Calculated properties

GGA-PBE predicts that an orthorhombic ZnGeN2(010) slab (slab thickness = 9.6 Å) has a valence band maximum below the vacuum level of 6.0 eV.

RPBE predicts that neutral S on the Se site (site 2 of 2) in a sheet of Mo3S4Se2 (calculated in a cell of 27 atoms) (remark: doubtful) has a valence band maximum below the vacuum level of 5.5 eV.

HSE06@PBE gives a 2D form of WS2 a valence band maximum below the vacuum level of 5.9 eV.

PW91 gives a sheet of In12TeSe10S a valence band maximum below the vacuum level of 6.0 eV.

GGA-PBE predicts that a (110) slab of periclase (MgO) (slab thickness = 6.0 Å) has a valence band maximum below the vacuum level of 4.7 eV. Experimentally, MgO (Fm-3m) has an ionisation energy of 6.7 eV (MIES).

r2SCAN+D3(BJ) gives a 2D form of Janus SnSSe (2 monolayers) (remark: doubtful) a valence band maximum below the vacuum level of 6.7 eV.

HSE06@PBE predicts that a 2D form of In3GaTe4 (Pm) (1L) has a valence band maximum below the vacuum level of 5.7 eV.

rev-vdW-DF2 predicts that a 2D form of GeSb2SeTe3 (R3m) (1L) (remark: doubtful) has a valence band maximum below the vacuum level of 5.4 eV.

HSE gives an InGaP2(11-20) slab (P3m1) (slab thickness = 6.0 Å) a valence band maximum below the vacuum level of 5.9 eV.

PBE+D3 gives a 2D form of Sb4Se3S3 (remark: doubtful) a valence band maximum below the vacuum level of 6.0 eV.

DFT-LDA gives a 2D form of In2SeS (R3m) (1L) (remark: doubtful) a valence band maximum below the vacuum level of 6.3 eV.

GGA-PBEsol gives a GeTiO4(100) slab (Cmmm) (slab thickness = 12.8 Å) a valence band maximum below the vacuum level of 7.6 eV.

GGA-PBE gives a Hg5S2Se2Te(100) slab (Imm2) (slab thickness = 6.5 Å) a valence band maximum below the vacuum level of 5.1 eV.

GGA-PBEsol gives a chalcopyrite AgGaS2(110) slab (I-42d) (slab thickness = 8.0 Å) a valence band maximum below the vacuum level of 6.0 eV.

HSE06@PBE gives the (110) surface of Li3Sb (Fm-3m) (11.5 Å film) a valence band maximum below the vacuum level of 4.3 eV. In the lab, Li3Sb (α, Na3As type, P63/mmc) shows an ionisation energy of 3.9 eV (photoemissive threshold).

GGA-PBEsol predicts that an In5Sb4Bi(100) slab (Imm2) (slab thickness = 9.3 Å) has a valence band maximum below the vacuum level of 4.5 eV.

PBEsol+D3 predicts that a CdZnO2(11-20) slab (R3m) (slab thickness = 3.4 Å) has a valence band maximum below the vacuum level of 5.4 eV.

r2SCAN+rVV10 predicts that a 2D form of ZrTiSnSe6 (Cm) (2 monolayers) (remark: doubtful) has a valence band maximum below the vacuum level of 6.0 eV.

r2SCAN+SOC predicts that a CuPt-ordered InAlP2(11-20) slab (R3m) (slab thickness = 4.0 Å) has a valence band maximum below the vacuum level of 6.0 eV.

LDA+U predicts that a 2D form of Cu2WS2Se2 (Fmm2) (2 monolayers) (remark: doubtful) has a valence band maximum below the vacuum level of 5.6 eV.

PBE+D3(BJ) predicts that a 2D form of SnGeS2Se2 (Pm) (1L) (remark: doubtful) has a valence band maximum below the vacuum level of 5.8 eV.

GGA-PBEsol predicts that a Si3CGe2(11-20) slab (P3m1) (slab thickness = 3.6 Å) has a valence band maximum below the vacuum level of 4.9 eV.

GGA-PBE gives an In3NPAs(010) slab (Cm) (slab thickness = 6.1 Å) a valence band maximum below the vacuum level of 5.0 eV.

PBE+D3(BJ) gives a CuPt-ordered InGaSb2(11-20) slab (slab thickness = 4.5 Å) a valence band maximum below the vacuum level of 4.9 eV.

revPBE+D3 gives the (110) surface of zinc-blende CdTe (F-43m) (13.8 Å film) a valence band maximum below the vacuum level of 5.1 eV. Experiment gives it an ionisation energy of 5.8 eV ((110) face).

r²SCAN gives the (110) surface of thortveitite-type Mg2As2O7 (C2/m) (10.2 Å film) (remark: doubtful: the cells may differ in a second way, such as a distortion that only some of them made, so their differences needn't come from the stated change) a valence band maximum below the vacuum level of 8.1 eV.

DFT-LDA gives the (11-20) surface of InGa2SbAs2 (P3m1) (8.6 Å film) a valence band maximum below the vacuum level of 4.9 eV.

DFT-LDA gives a 2D form of SnBiSbTe4 (R3m) (2 monolayers) (remark: doubtful) a valence band maximum below the vacuum level of 5.0 eV.

WC gives the (001) surface of α-cristobalite-like CO2 (P41212) (12.7 Å film) a valence band maximum below the vacuum level of 8.8 eV.

HSE predicts that Nb substituting for Ti in a sheet of CdTiCl6 (1 in 4) has a valence band maximum below the vacuum level of 6.4 eV.

DFT-LDA gives a 2D form of Sn2S3Se (Pmc2_1) (1L) (remark: doubtful) a valence band maximum below the vacuum level of 6.6 eV.

r²SCAN gives a Ga2Al3As5(11-20) slab (Cm) (slab thickness = 4.0 Å) a valence band maximum below the vacuum level of 5.7 eV.